Calculated properties

crystal; symmetry; case; theory; remark; result; experimental value
cubic AuCuNiSn; F-43m; -; PET-OMat-S (machine-learned potential); -; "elastic constant C11 90.17 GPa; elastic constant C12 123.8 GPa; elastic constant C44 21.38 GPa"; -
trigonal ZrSi4C5; P3m1; -; PET-MAD-S 1.6 (machine-learned potential); -; "elastic constant C11 394.3 GPa; elastic constant C12 95.51 GPa; elastic constant C13 66.04 GPa; elastic constant C33 456.3 GPa; elastic constant C44 -60.89 GPa"; -
hexagonal Be2ScN2Cl; P-6m2; -; PBE; -; "elastic constant C11 203.4 GPa; elastic constant C12 207.2 GPa; elastic constant C13 14.53 GPa; elastic constant C33 426.9 GPa; elastic constant C44 49.56 GPa"; -
cubic silver(I) oxide; Pn-3m; -; PBEsol; -; "elastic constant C11 88.48 GPa; elastic constant C12 86.83 GPa; elastic constant C44 -2.50 GPa"; -
cubic CoPt; Pm-3m; -; PBE; doubtful: the cell is unstable against strain in DFT; "elastic constant C11 117.3 GPa; elastic constant C12 252.7 GPa; elastic constant C44 122.8 GPa"; -
In2O; Pn-3m; -; MACE-MPA-0 (machine-learned potential); -; "elastic constant C11 40.23 GPa; elastic constant C12 35.54 GPa; elastic constant C44 -5.21 GPa"; -
tetragonal CaSc2Si2; P4mm; -; PET-OMAD-S+D3(BJ) (machine-learned potential); -; "elastic constant C11 81.13 GPa; elastic constant C12 3.54 GPa; elastic constant C13 35.36 GPa; elastic constant C33 43.05 GPa; elastic constant C44 -3.38 GPa"; -
Ag (elemental silver); -; -; PBEsol; doubtful; "elastic constant C11 144.3 GPa; Voigt-Reuss-Hill Poisson ratio ν_VRH 0.366; longitudinal wave velocity of the polycrystalline aggregate 3.935 km s⁻¹"; C11 124 GPa (single crystal, 300 K), Poisson's ratio 0.38 (bulk), longitudinal speed of sound 3.7 km/s
cubic In3Sb; Fm-3m; -; PET-OMAD-S (machine-learned potential); -; "elastic constant C11 33.46 GPa; elastic constant C12 48.22 GPa; elastic constant C44 15.49 GPa"; -
hexagonal Mg4As2Te; P-6m2; on the lattice of Mg4As2Se; PBEsol; -; "elastic constant C11 77.15 GPa; elastic constant C12 66.96 GPa; elastic constant C13 20.57 GPa; elastic constant C33 86.07 GPa; elastic constant C44 -25.15 GPa"; -
TiAgAl2; Fm-3m; -; EAM (force field); -; "elastic constant C11 77.74 GPa; elastic constant C12 81.79 GPa; elastic constant C44 43.68 GPa"; -
cubic TiSi2 (titanium disilicide); Fm-3m; -; PBE; doubtful: the cell is unstable against strain in DFT; "elastic constant C11 2.40 GPa; elastic constant C12 131.2 GPa; elastic constant C44 -37.68 GPa"; -
PbLaV2O5; P4/mmm; -; CHGNet 0.3.0 (machine-learned potential); -; "elastic constant C11 139.2 GPa; elastic constant C12 130.0 GPa; elastic constant C13 80.65 GPa; elastic constant C33 130.3 GPa; elastic constant C44 -13.29 GPa"; -
GaAl2B2N5; R3m; -; SevenNet-l3i5 (machine-learned potential); -; "elastic constant C11 179.8 GPa; elastic constant C12 404.3 GPa; elastic constant C13 107.3 GPa; elastic constant C33 566.5 GPa; elastic constant C44 79.80 GPa"; -
cubic Sr2AgO6I; Fm-3m; on the lattice of Ba2AgO6I; PBEsol; doubtful; "elastic constant C11 117.0 GPa; elastic constant C12 61.43 GPa; elastic constant C44 -16.46 GPa"; -
rhombohedral Ru3VO6; R3; -; CHGNet 0.3.0 (machine-learned potential); -; "elastic constant C11 195.2 GPa; elastic constant C12 210.2 GPa; elastic constant C13 202.1 GPa; elastic constant C33 328.6 GPa; elastic constant C44 63.43 GPa"; -
KLaSn2Se6; P4/mmm; -; PET-OMAD-S (machine-learned potential); -; "elastic constant C11 42.53 GPa; elastic constant C12 57.60 GPa; elastic constant C13 28.25 GPa; elastic constant C33 73.04 GPa; elastic constant C44 5.67 GPa"; -
cubic Ti (titanium); Im-3m; -; optB86b-vdW; doubtful: the cell is unstable against strain in DFT; "elastic constant C11 100.1 GPa; elastic constant C12 118.0 GPa; elastic constant C44 38.82 GPa"; -
tetragonal ZrSi2Ge3; I-4m2; -; MACE-MPA-0 (machine-learned potential); -; "elastic constant C11 79.56 GPa; elastic constant C12 31.27 GPa; elastic constant C13 56.23 GPa; elastic constant C33 113.4 GPa; elastic constant C44 -7.98 GPa"; -
tetragonal MoCu; P4/mmm; -; PET-OMAD-S (machine-learned potential); -; "elastic constant C11 326.8 GPa; elastic constant C12 172.5 GPa; elastic constant C13 153.0 GPa; elastic constant C33 281.4 GPa; elastic constant C44 121.6 GPa"; -
rhombohedral MgOsP2; R3m; -; SevenNet-l3i5 (machine-learned potential); -; "elastic constant C11 153.3 GPa; elastic constant C12 138.3 GPa; elastic constant C13 66.03 GPa; elastic constant C33 90.71 GPa; elastic constant C44 -6.16 GPa"; -
tetragonal Cu2PbGeS4; I-4; -; PBEsol; doubtful: the cell is unstable against strain in DFT; "elastic constant C11 83.11 GPa; elastic constant C12 58.26 GPa; elastic constant C13 61.36 GPa; elastic constant C33 87.53 GPa; elastic constant C44 -31.18 GPa"; -
Sn2N2S; P63/mmc; -; PBE; doubtful: the cell is unstable against strain in DFT; "elastic constant C11 130.8 GPa; elastic constant C12 162.6 GPa; elastic constant C13 82.91 GPa; elastic constant C33 186.3 GPa; elastic constant C44 -40.17 GPa"; -
tetragonal HfGeO4 (hafnium germanate); P-4m2; -; MACE-MPA-0 (machine-learned potential); -; "elastic constant C11 271.7 GPa; elastic constant C12 268.9 GPa; elastic constant C13 64.09 GPa; elastic constant C33 162.9 GPa; elastic constant C44 -299.5 GPa"; -
tetragonal Fe2CoAu; P4/mmm; -; PBE; doubtful: the cell is unstable against strain in DFT; "elastic constant C11 157.6 GPa; elastic constant C12 183.5 GPa; elastic constant C13 137.7 GPa; elastic constant C33 206.0 GPa; elastic constant C44 86.77 GPa"; -
ScBN2; R3m; -; SevenNet-l3i5 (machine-learned potential); -; "elastic constant C11 203.1 GPa; elastic constant C12 172.1 GPa; elastic constant C13 103.6 GPa; elastic constant C33 386.0 GPa; elastic constant C44 -102.0 GPa"; -
tetragonal Ba2PdHgO4; P4/mmm; -; SevenNet-0 (machine-learned potential); -; "elastic constant C11 119.2 GPa; elastic constant C12 41.96 GPa; elastic constant C13 27.23 GPa; elastic constant C33 108.5 GPa; elastic constant C44 -2.09 GPa"; -
rhombohedral CuAsF4; R-3m; -; SevenNet-0 (machine-learned potential); -; "elastic constant C11 132.2 GPa; elastic constant C12 105.2 GPa; elastic constant C13 76.59 GPa; elastic constant C33 117.3 GPa; elastic constant C44 -9.19 GPa"; -
trigonal HfMo2N3; P-3m1; -; SevenNet-0 (machine-learned potential); doubtful: it relaxed to a cell whose proportions differ from the given one's by over 8%; "elastic constant C11 267.2 GPa; elastic constant C12 270.2 GPa; elastic constant C13 240.8 GPa; elastic constant C33 290.1 GPa; elastic constant C44 63.79 GPa"; -
cubic Au (gold); Im-3m; -; PET-OMAD-S (machine-learned potential); -; "elastic constant C11 155.9 GPa; elastic constant C12 169.2 GPa; elastic constant C44 57.31 GPa"; -
cubic Ni2MnTl; Fm-3m; -; PET-OMat-S (machine-learned potential); -; "elastic constant C11 113.1 GPa; elastic constant C12 122.9 GPa; elastic constant C44 60.58 GPa"; -
tetragonal AgBiGe2P4; I-4; -; PET-OMat-S (machine-learned potential); -; "elastic constant C11 90.00 GPa; elastic constant C12 55.48 GPa; elastic constant C13 49.27 GPa; elastic constant C33 53.75 GPa; elastic constant C44 15.17 GPa"; -